Crystal, Symmetry, Case, Theory, Remark, Result, experimental value
tetragonal barium gold bismuth antimonide BaAu2BiSb, P4/nmm, "(100) facet, 7.4 Å film", r2SCAN+rVV10, doubtful: it includes the strain energy of another functional's geometry, γ_surf 0.66 J m-2, -
Ti4WGe3, C2/c, "neutral Ge vacancy (next to 2 Ge and 8 Ti), 32-atom cell, from the pure elements", HSE, doubtful: it includes the strain energy of another functional's geometry, defect formation energy 3.27 eV, -
triclinic intermetallic Fe6Pd3PtNi4, P1, -, MACE-MPA-0 (machine-learned potential), -, polycrystalline transverse sound velocity 2.537 km s⁻¹; Debye temperature (elastic) 360.9 K, -
Hf3NbAl2C2, P3m1, "neutral C interstitial, 32-atom cell", WC, -, electronic DOS in a window of about ±0.4 eV centered on the Fermi energy 0.371 states/eV per atom, -
Cd4HgTe5, Cm, "(010) surface, 6.9 Å film", HSE, -, calculated E_gap 2.04 eV, "bulk Cd4HgTe5 (alloy, F-43m): band gap 1.05 eV (300 K, optical transmission)"
trigonal In2Ga2PSb3, P3m1, "(11-20) facet, 4.3 Å film", HSE, -, calculated min. direct gap 2.086 eV, -
hexagonal intermetallic Zr3CoNi2Al3, P-62m, "(10-10) facet, 17.6 Å film", MS-B86bl, -, work function Φ 3.57 eV, -
Y5AuSe4, I4/m, "Zr substituting for Y (next to 2 Au and 4 Se), 1 in 20", r²SCAN, -, substitution energy E_sub 1.23 eV, -